{"formula": "Mg7Ti", "sg": "P-6m2", "case": "(0001) plane strained biaxially by +0.75%", "xc": "DFT (PBE)", "volume per atom [Å^3/atom]": 22.2}
{"formula": "InGaSe2", "sg": "R3m", "xc": "PBE+D3(BJ)", "lowest Γ-point phonon frequency excluding acoustic modes (imaginary reported as negative) [1/cm]": 48.12}
{"formula": "Sn2CSi5", "sg": "Pm", "xc": "PET-OMat-S (machine-learned potential)", "bulk elastic modulus [GPa]": 79}
{"formula": "Mo2NbN3", "sg": "P-6", "xc": "PBEsol+SOC", "density of states within about 0.2 eV of the Fermi energy [states/eV per atom]": 0.802}
{"formula": "zinc-blende AlAs", "sg": "F-43m", "case": "-3% biaxial strain in the (001) plane, other dimensions held", "xc": "PBE+D3", "lowest Γ-point phonon frequency excluding acoustic modes (imaginary reported as negative) [1/cm]": 380.9}
{"formula": "Pb7S6Se", "sg": "C2/m", "case": "-1% strain applied along the [001] axis", "xc": "DFT (PBEsol)", "volume per atom [Å^3/atom]": 26.0}
{"formula": "fcc silver", "experiment": "shear modulus 28 GPa (fcc), Young's modulus 82.7 GPa (isotropic), C11 124 GPa (fcc, 298 K), C12 93.4 GPa (A1, single crystal, 298 K, adiabatic), C44 46.5 GPa (single crystal, 300 K)", "xc": "EAM (force field)", "G_Hill [GPa]": 29.82, "Hill Young's modulus EH [GPa]": 81.67, "elastic stiffness constant C11 [GPa]": 124.7, "elastic stiffness constant C12 [GPa]": 93.76, "elastic stiffness constant C44 [GPa]": 46.22}
{"formula": "TaNb5Mo6Al4", "sg": "C2", "case": "(001)-plane biaxial strain: +2.4%, cell clamped out of plane", "xc": "DFT (PBE)", "calculated band gap [eV]": 0.00}
{"formula": "GaN", "sg": "Fm-3m", "case": "on the lattice of AlN", "experiment": "unstrained GaN (P63mc): Young's modulus 294 GPa, Poisson's ratio 0.18 (single crystal, 298 K); unstrained GaN (hexagonal, P63mc): shear modulus 121 GPa (Voigt average of measured single-crystal stiffnesses)", "xc": "PET-OMat-S (machine-learned potential)", "G_Hill [GPa]": 195.7, "Hill Young's modulus EH [GPa]": 496.8, "elastic stiffness constant C11 [GPa]": 604.1, "elastic stiffness constant C12 [GPa]": 235.6, "elastic stiffness constant C44 [GPa]": 203.8, "Poisson's ratio (Hill)": 0.269}
{"formula": "Ga2PAs", "sg": "Ima2", "xc": "SevenNet-0 (machine-learned potential)", "volume per atom [Å^3/atom]": 22.2}
{"formula": "ZrTiSi4", "sg": "Amm2", "xc": "DFT (PBE)", "density of states within about 0.2 eV of the Fermi energy [states/eV per atom]": 0.230}
{"formula": "Sn4S5SeTe2", "sg": "Cm", "case": "(010) plane strained biaxially by +4.5%", "xc": "DFT (PBE)", "volume per atom [Å^3/atom]": 29.6}
{"formula": "NaLiS2", "sg": "P3m1", "case": "ordering with P3m1 symmetry, 75% of pairs unlike", "xc": "MACE-MPA-0 (machine-learned potential)", "G_Hill [GPa]": 10.69, "Hill Young's modulus EH [GPa]": 28.23, "elastic stiffness constant C11 [GPa]": 45.26, "elastic stiffness constant C12 [GPa]": 24.21, "elastic stiffness constant C13 [GPa]": 9.78, "elastic stiffness constant C33 [GPa]": 56.97}
{"formula": "Ge2Ga2O5", "sg": "P-3m1", "xc": "r2SCAN meta-GGA", "remark": "doubtful: it includes the strain energy of another functional's geometry", "E_f [eV atom⁻¹]": -1.21}
{"formula": "Ta3NbO10", "sg": "Amm2", "xc": "DFT (PBE)", "a [angstrom]": 7.214, "length of lattice vector b [angstrom]": 7.204, "c-axis lattice parameter [angstrom]": 9.540, "theoretical density [g/cm^3]": 5.330, "average nearest-neighbor distance [angstrom]": 1.880}
{"formula": "molybdenum ditelluride", "case": "isolated sheet", "xc": "rev-vdW-DF2", "CBM depth below vacuum [eV]": 3.96}